DFT results

Q: What does HSE06 give for Cr3C2 (Cmcm)?
A: The DOS within ~0.2 eV of E_F is 0.384 states/eV per atom.

Q: What does PBEsol give for Ti2Nb2CrN5 (R3m, No. 160)?
A: The formation energy per atom is -1.3 eV/atom.

Q: What does rev-vdW-DF2 give for CdPO2F (P21/m, No. 11)?
A: The cell volume per atom is 14 Å^3/atom.

Task: estimate the r2SCAN result for Ga6NP3As2 (Pm, No. 6).
Answer: formation energy per atom -0.4 eV/atom

Task: estimate the PBEsol result for Cs2SnCl2At2 (I4/mmm, No. 139) (at p = 0.5 GPa).
Answer: directional harmonic mean hole mass ⟨1/m_h*⟩⁻¹ 0.233 m_0

Task: estimate the r2SCAN result for Al5PAs4 (R-3m) (+3.6% uniaxial strain along [0001]).
Answer: cell volume per atom 18 Å^3/atom

Task: estimate the PET-OMat-S (machine-learned potential) result for W2Mo2CrN5 (P3m1, No. 156).
Answer: cell volume per atom 10 Å^3/atom

Q: What does SevenNet-l3i5 (machine-learned potential) give for Y3Co2In3 (P-62m, No. 189)?
A: The wavenumber of the lowest-lying optical phonon at the Brillouin zone centre (negative if imaginary) is 74.91 cm^-1.

Q: What does HSE06+D3(BJ) give for TiVPtS6 (Cm, No. 8) (biaxial ε_∥ = -3%, (010) plane)?
A: The magnetic moment is 0.1 μB/atom.

Q: What does r2SCAN give for GaAlNSb (Pmc21, No. 26)?
A: The cell volume per atom is 18 Å^3/atom.

Task: estimate the PBEsol result for PbPtO4 (I41md, No. 109).
Answer: wavenumber of the lowest-lying optical phonon at the Brillouin zone centre (negative if imaginary) -125.5 cm^-1

Q: What does rev-vdW-DF2 give for ordered GaTe0.5Se0.5 (P3m1, No. 156) (remark: doubtful: the gap is so narrow that the bands may be inverted)?
A: The directional harmonic mean hole mass ⟨1/m_h*⟩⁻¹ is 0.093 m_0.

Task: estimate the PBEsol result for MnIrCoSn (F-43m, No. 216).
Answer: magnetic moment 1.3 μB/atom

Task: estimate the r2SCAN result for LuCo2Ga2 (I4/mmm, No. 139).
Answer: DOS within ~0.2 eV of E_F 0.483 states/eV per atom

Q: What does PBEsol give for MgAgAs-type TiPtGe (biaxial ε_∥ = +2.4%, (110) plane)?
A: The cell volume per atom is 18 Å^3/atom.

Task: estimate the PBEsol result for Ag2Se (Cmcm, No. 63).
Answer: cell volume per atom 22 Å^3/atom
Experiment gives Ag2Se (P212121) a volume of 19.80 Å³/atom (diffraction).

Q: What does PBE0 give for SrGaSiH (P3m1)?
A: The computed band gap is 1.6 eV.

Task: estimate the r2SCAN+rVV10 result for WInOBr4 (C2/m, No. 12) (under biaxial strain of -4.5% in the (100) plane, other dimensions fixed).
Answer: DOS within ~0.2 eV of E_F 0.752 states/eV per atom

Task: estimate the PBEsol+D3(BJ) result for In3Al3P2As4 (P3m1, No. 156) (biaxial ε_∥ = +1.5%, (0001) plane).
Answer: directional harmonic mean hole mass ⟨1/m_h*⟩⁻¹ 0.153 m_0

Task: estimate the HSE06+D3 result for C4H6O2S2 (P-1) (at 3 GPa).
Answer: lattice constant a 4.952 Å, b-axis length 5.389 Å, lattice parameter c 10.25 Å, theoretical density 1.933 g/cc, nearest-neighbor distance averaged over all atoms 1.200 Å and shortest O–neighbor distance in the first coordination shell 1.016 Å
Experimentally, C4H6O2S2 (P-1) has a = 5.291, b = 5.784, c = 10.625 Å (single crystal, 153 K, single-crystal X-ray diffraction, on the paper's own axes).

Task: estimate the r2SCAN result for MgGeIn2O5 (P3m1, No. 156).
Answer: computed E_g (direct) 1.635 eV

Task: estimate the r2SCAN+rVV10 result for Bi2Ge3S3Te3 (R3m, No. 160).
Answer: theoretical density 6.363 g/cc, nearest-neighbor distance averaged over all atoms 2.770 Å, lattice constant a 4.028 Å, lattice parameter c 62.13 Å and mean radius of the first coordination shell around the bismuth site 3.007 Å

Task: estimate the r2SCAN result for CuGe4Se3Te2 (I4mm, No. 107) (at p = 3 GPa).
Answer: ΔV/V -5.510 %

Task: estimate the PBEsol+DMFT result for La6Co2Pd (P-31m) (P-31m order with 67% unlike pairs).
Answer: largest long-lived d-shell local moment in the paramagnetic state 0.023 Bohr magnetons, instantaneous d-shell moment (maximum over sites) 1.384 Bohr magnetons and mass enhancement factor 1.024

Q: What does r2SCAN give for MoPtAu (Cmmm, No. 65)?
A: The Debye temperature from elastic constants is 282.9 K.

Task: estimate the WC result for HfFe2In (P4/mmm).
Answer: magnetic moment 0.3 μB/atom

Q: What does PBEsol give for V7Ir (Im-3m, No. 229)?
A: The wavenumber of the lowest-lying optical phonon at the Brillouin zone centre (negative if imaginary) is 174.1 cm^-1.

Task: estimate the Stillinger-Weber (force field) result for ordered CdS0.5Se0.25Te0.25 (I-42m, No. 121).
Answer: isotropic aggregate V_S 2.416 km s⁻¹ and Debye temperature from elastic constants 264.2 K

Q: What does r2SCAN give for CoNi2Cu2 (P-3m1, No. 164)?
A: The formation energy per atom is 0.0 eV/atom.

Task: estimate the r2SCAN result for ordered In0.75Ga0.125Al0.125N (P3m1, No. 156) (biaxial ε_∥ = -1.2%, (0001) plane).
Answer: electron band mass 0.09 m_0

Q: What does MACE-MPA-0 (machine-learned potential) give for Cd5Zn2Se3Te4 (R3m, No. 160)?
A: The wavenumber of the lowest-lying optical phonon at the Brillouin zone centre (negative if imaginary) is 17.20 cm^-1.

Task: estimate the rev-vdW-DF2 result for Ca2GaSe4 (P21/c, No. 14).
Answer: cell volume per atom 26 Å^3/atom